Simulation summary

DFT-PBEsol run on Ba2TiSnO6 [Fm-3m], -1.2% biaxial strain parallel to (001) finished: mean atomic volume = 13.0 A^3/atom
CHGNet 0.3.0 (machine-learned potential) run on bcc Fe [Im-3m] finished: mean atomic volume = 11.5 A^3/atom [experimental value: volume 11.78 Å³/atom (298 K, diffraction)]
SevenNet-l3i5 (machine-learned potential) run on beta-LiAl [Fd-3m], -0.75% biaxial strain parallel to (001) finished: mean atomic volume = 15.9 A^3/atom
RPBE run on AuCu3-type LaBi3 finished: mean atomic volume = 32.6 A^3/atom
PET-MAD-S 1.6 (machine-learned potential) run on In2GaSb2P [Cm] finished: mean atomic volume = 29.5 A^3/atom
MACE-MPA-0 (machine-learned potential) run on CoPt2Cu [P2/m] finished: mean atomic volume = 13.9 A^3/atom
SevenNet-0 (machine-learned potential) run on Ba3TaTi2O9 [P4/mmm] finished: mean atomic volume = 13.6 A^3/atom
DFT (r2SCAN) run on V [Im-3m] finished: mean atomic volume = 13.3 A^3/atom [experimental value: volume 13.88 Å³/atom (diffraction)]